{"formula": "ScAlNAs", "sg": "R3m", "xc": "HSE06", "formation energy per atom [eV atom⁻¹]": -0.86}
{"formula": "PtHgF6", "sg": "R-3", "xc": "PBEsol", "K_0 [GPa]": 29}
{"formula": "CrAl", "sg": "Pm-3m", "xc": "LDA", "remark": "not the ground state", "DOS within ~0.2 eV of E_F [states/eV per atom]": 0.759, "mean Fermi speed [10⁵ m/s]": 3.135, "degree of spin polarisation around E_F [%]": -4.05, "maximum atom-resolved spin moment [μ_B]": 2.399}
{"formula": "NbZnPt2", "sg": "P4/mmm", "xc": "LDA (VWN)", "DOS within ~0.4 eV of E_F [states/eV per atom]": 0.928}
{"formula": "NiAs-type titanium(II) sulfide", "case": "+4.5% [11-20]/[1-100] shear strain", "xc": "vdW-DF2", "DOS within ~0.2 eV of E_F [states/eV per atom]": 0.818, "mean Fermi speed [10⁵ m/s]": 2.355, "energy difference ΔE with respect to the unstrained lattice [meV/atom]": 3.731, "τ [GPa]": 1.962}
{"formula": "Rb2AuCl", "sg": "P4/mmm", "xc": "PET-OMat-S (machine-learned potential)", "remark": "without LO-TO splitting", "highest Γ-point phonon frequency [cm^-1]": 103}
{"formula": "AgZnSO4F", "sg": "C2/c", "xc": "r2SCAN", "remark": "without LO-TO splitting", "highest Γ-point phonon frequency [cm^-1]": 1104}
{"formula": "BNbO4", "sg": "I4_1/amd", "xc": "PET-OMAD-S (machine-learned potential)", "elastic tensor component C44 [GPa]": 144.8, "Voigt-Reuss-Hill Poisson ratio ν_VRH": 0.272, "isotropic aggregate V_P [km/s]": 9.204, "transverse sound velocity v_t of the polycrystalline aggregate [km/s]": 5.153, "elastic Debye temperature θ_D [K]": 825.7}
{"formula": "Sc2Te3", "sg": "R-3c", "xc": "optB86b-vdW", "mean atomic volume [Å³/atom]": 29.9, "measured": "Sc2Te3 (Fddd): volume 29.41 Å³/atom (298 K, diffraction)"}
{"formula": "Au2Ge2BiSb", "sg": "Pm", "case": "uniaxial [001] strain of +0.5%", "xc": "WC", "calculated VBM–CBM gap [eV]": 0.00}
{"formula": "ordered In0.75Ga0.25Se0.5S0.5", "sg": "R3m", "case": "under uniaxial strain of +3% in the [11-20] direction, other dimensions fixed", "xc": "rVV10", "remark": "without LO-TO splitting", "highest Γ-point phonon frequency [cm^-1]": 260}
{"formula": "Cr2Se3", "sg": "R-3c", "xc": "TASK", "calculated VBM–CBM gap [eV]": 0.00}
{"formula": "NiTi", "sg": "P21/m", "case": "-1% uniaxial strain along [100]", "xc": "PBEsol", "lattice parameter a [Å]": 2.855, "b [Å]": 3.987, "cell parameter along the c axis [Å]": 4.872, "ρ [g/cc]": 6.684, "average nearest-neighbor distance [Å]": 2.511, "shortest Ni–neighbor distance in the first coordination shell [Å]": 2.511, "measured": "NiTi (P21/m): a = 2.884, b = 4.11, c = 4.665 Å (10 K, powder neutron diffraction, on the paper's own axes); unstrained NiTi (martensite, P21/m): density 6.45 g/cm³ (typical value for wire)"}
{"formula": "ordered Cd0.25Hg0.25Zn0.5Se0.75Te0.25", "sg": "P1", "xc": "LDA", "elastic Debye temperature θ_D [K]": 206.7}
{"formula": "HfNiP", "sg": "P-6m2", "xc": "PBEsol", "mean atomic volume [Å³/atom]": 14.1}
{"formula": "MgCuZn2", "sg": "I-4m2", "xc": "PBEsol", "ρ [g/cc]": 6.375, "average nearest-neighbor distance [Å]": 2.666, "lattice parameter a [Å]": 4.057, "cell parameter along the c axis [Å]": 6.920, "average nearest-neighbor distance at the 12-coordinate Cu site [Å]": 2.734}
{"formula": "ordered SrBr0.75Cl1.25", "sg": "Pm", "xc": "LDA", "calculated VBM–CBM gap [eV]": 5.01}
{"formula": "Mg2PbGeP2As2", "sg": "C2", "xc": "HSE06", "remark": "doubtful: it includes the strain energy of another functional's geometry", "energy of mixing ΔE_mix (reference states: MgGePAs and MgPbPAs, both in space group I212121) [meV/atom]": 3.703}
{"formula": "PbIrF6", "sg": "R-3", "xc": "SevenNet-l3i5 (machine-learned potential)", "remark": "without LO-TO splitting", "highest Γ-point phonon frequency [cm^-1]": 600}
{"formula": "Sr2NbO4", "sg": "I4/mmm", "xc": "PBEsol", "lowest q = 0 optical phonon frequency ν_opt (minus sign if imaginary) [cm^-1]": 88.01}
{"formula": "SrPbHgO2ICl", "sg": "Cm", "xc": "r2SCAN", "formation energy per atom [eV atom⁻¹]": -1.63}
{"formula": "Al2AsSb", "sg": "R3m", "case": "+0.5% uniaxial strain along [11-20]", "xc": "r2SCAN", "energy difference ΔE with respect to the unstrained lattice [meV/atom]": 0.195, "uniaxial stress (tension positive) [GPa]": 0.483}
{"formula": "Pb2AuI7", "sg": "P-1", "xc": "PBEsol", "mean atomic volume [Å³/atom]": 37.9}
{"formula": "ordered Ge0.5Sn0.5", "sg": "Pmma", "case": "same cell size and shape as SiSn", "xc": "WC", "DOS within ~0.2 eV of E_F [states/eV per atom]": 0.065}
{"formula": "Y3CoAl3Si2", "sg": "P-62m", "xc": "HSE06", "DOS within ~0.2 eV of E_F [states/eV per atom]": 0.187, "Hill shear modulus [GPa]": 81.03, "Young's modulus E in the Hill approximation [GPa]": 192.0, "elastic tensor component C11 [GPa]": 184.9, "elastic tensor component C12 [GPa]": 45.29, "elastic tensor component C13 [GPa]": 65.31}
{"formula": "Pt4ZrS5Se5", "sg": "P3m1", "xc": "HISS", "calculated VBM–CBM gap [eV]": 0.57}
{"formula": "LaPt4Pd", "sg": "F-43m", "xc": "PBEsol", "formation energy per atom [eV atom⁻¹]": -0.65}
{"formula": "ordered Ca2AsBr0.5I0.5", "sg": "R-3m", "case": "+4.5% [11-20]/[1-100] shear strain", "xc": "r2SCAN", "calculated VBM–CBM gap [eV]": 1.72}
{"formula": "ordered In0.4Ga0.2Al0.4N", "sg": "R3m", "case": "uniaxial [1-100] strain of +2%", "xc": "HSE06", "calculated direct band gap [eV]": 1.871}
{"formula": "Ni3Cu2", "sg": "R-3m", "case": "at a pressure of 8 GPa", "xc": "HISS", "magnetic moment [Bohr magnetons per atom]": 0.61}
{"formula": "beryllia", "sg": "P6_3/m", "xc": "DD-r2SCANH", "calculated VBM–CBM gap [eV]": 10.25, "measured": "BeO (wurtzite, P63mc): band gap 10.6 eV"}
{"formula": "CoNi7", "sg": "Fm-3m", "xc": "TM", "DOS within ~0.2 eV of E_F [states/eV per atom]": 1.215, "degree of spin polarisation around E_F [%]": -76.58, "maximum atom-resolved spin moment [μ_B]": 1.720}